At the DFT-PBEsol level, ZnGeN2 [P-6m2] (on the lattice of ZnSiN2) shows a mean nearest-neighbor separation of 1.916 Å and a Ge-site bond length averaged over the 5 nearest neighbours of 1.992 Å.
According to DFT (r2SCAN), tetragonal diplatinum silicide (+1% equibiaxial strain in (001), other strain components zero) has a density of states within about 0.2 eV of the Fermi energy of 0.254 states/eV per atom, an average Fermi velocity of 10.47 10⁵ m/s, a strain energy of 5.070 meV atom⁻¹ and a mean biaxial stress (tension positive) of 5.107 GPa.
At the hybrid DFT (HSE06) level, CdMnB4H16 [Cmm2] (in the MgCdB4H16 lattice) shows a computed electronic band gap of 4.48 eV.
According to DFT-PBE, RbK5S6 [Amm2] (-4.5% equibiaxial strain in (100), other strain components zero) has a lowest ω_opt(Γ) (< 0 if imaginary) of 74.99 1/cm and a mean clamped-ion dielectric constant of 3.178.
According to GFN1-xTB (tight binding), B6N5Sb [P-62m] has an atomic volume of 10.2 Å3/atom.
At the DFT (LDA) level, SnCuO2 [P4/nmm] shows a density of states within about 0.2 eV of the Fermi energy of 0.390 states/eV per atom.
According to HSE06@PBE, WMoSe2Te2 [P-6m2] (-2.4% biaxial strain in the (0001) plane) has a computed lowest direct band-gap energy E_dir of 1.362 eV.
At the DFT (r2SCAN) level, FeMnSc2O6 [Fm-3m] shows a net magnetization of 0.71 μ_B/atom.
According to PET-MAD-S 1.6 (machine-learned potential), cubic strontium titanium trioxide (+1.5% isotropic strain within the (001) plane) has a strain energy of 5.862 meV atom⁻¹ and a mean biaxial stress (tension positive) of 5.128 GPa.
According to rev-vdW-DF2, MoSnS2Se2 [Cm] has a formation energy from the elements of -0.38 eV atom⁻¹.
At the PBE+U level, Nb4Eu5O15 [P-3m1] shows an atomic volume of 13.8 Å3/atom.
According to SCAN, RuFe7 [P-6m2] has an atomic volume of 10.3 Å3/atom.
According to DFT-PBE, Ni8YLuB8 [P-4m2] has a largest local spin magnetic moment μ_spin of 0.000 μ_B.
At the DFT-PBEsol level, antiperovskite PbSr3O [Pm-3m] shows a ρ of 6.031 g/cc, a mean nearest-neighbor separation of 2.769 Å, a lattice constant a of 5.115 Å and a Sr-site bond length averaged over the 2 nearest neighbours of 2.558 Å. When it is measured, a = 5.15 Å (antiperovskite).
According to PBE+U, Al2VO4F [P32] has a formation energy from the elements of -2.94 eV atom⁻¹.
According to DFT-PBE, A-type Pr2O3 [P-3m1] (-1.5% uniaxial strain along [1-100]) has a net magnetization of 0.80 μ_B/atom.
According to HSE03, SrPbTi2O6 [I4mm] (-2.25% uniaxial strain along [001], other dimensions held) has a computed lowest direct band-gap energy E_dir of 3.211 eV.
According to DFT-PBEsol, ordered In0.25Ga0.5Al0.25Sb [R3m] has a compression modulus of 49 GPa.
According to DFT (LDA), Cd6As3Bi [R-3m] has a computed electronic band gap of 0.00 eV.
At the DFT-PBE level, a freestanding sheet of WSSe shows an ionization potential of 5.36 eV.
According to DFT-PBEsol, strontium hafnium selenide (SrHfSe3) [P4mm] has a computed electronic band gap of 0.24 eV.
According to DFT-PBE, stannite AZTS (+3.6% shear, axes [110] and [001]) (remark: without LO-TO splitting) has a highest optical phonon frequency at Γ of 316 1/cm.
According to HSE06@PBE, ordered InGa0.5Al0.5S3 [P-6m2] has a computed lowest direct band-gap energy E_dir of 1.028 eV.
According to DFT-PBE, Sn6SiO8 [P63mc] (-0.5% uniaxial strain along [0001]) has a lattice constant a of 7.415 Å, a cell parameter along the c axis of 12.00 Å, a ρ of 5.049 g/cc, a mean nearest-neighbor separation of 1.957 Å, a min. Sn–1NN distance of 2.092 Å and a maximum distance from Sn to its first-shell neighbors of 2.115 Å. In the lab, unstrained Sn6SiO8 (P63mc) shows a = 7.374, c = 11.96 Å (diffraction).
According to SevenNet-l3i5 (machine-learned potential), Ga6PAs5 [P3m1] (remark: without LO-TO splitting) has a highest optical phonon frequency at Γ of 332 1/cm.
At the PET-OMat-S (machine-learned potential) level, Mn2Y2N3Cl3 [P-6m2] shows a formation energy from the elements of -1.00 eV atom⁻¹.
At the MACE-MPA-0 (machine-learned potential) level, TiVSn2S8 [C2/m] shows a formation energy from the elements of -0.67 eV atom⁻¹.
At the PBE+D3(BJ) level, ordered AlAs0.5P0.5 [P-4m2] (uniaxially strained by -3% along [001]) (remark: doubtful) shows a mean clamped-ion dielectric constant of 8.700.
According to PET-OMat-S (machine-learned potential), Sn2CuCoNb2 [P3m1] has a lowest ω_opt(Γ) (< 0 if imaginary) of 103.0 1/cm.
According to r2SCAN+D3(BJ), Ga2NP [P3m1] has an atomic volume of 14.8 Å3/atom.
According to DFT-PBEsol, RuNiSi2 [P21] (-2% uniaxial strain along [001]) has a maximum distance from Ru to its first-shell neighbors of 2.902 Å and a mean transverse normal strain of 0.660 %.
According to hybrid DFT (HSE06), a freestanding sheet of titanium(III) oxybromide (TiOBr) has a computed electronic band gap of 0.00 eV.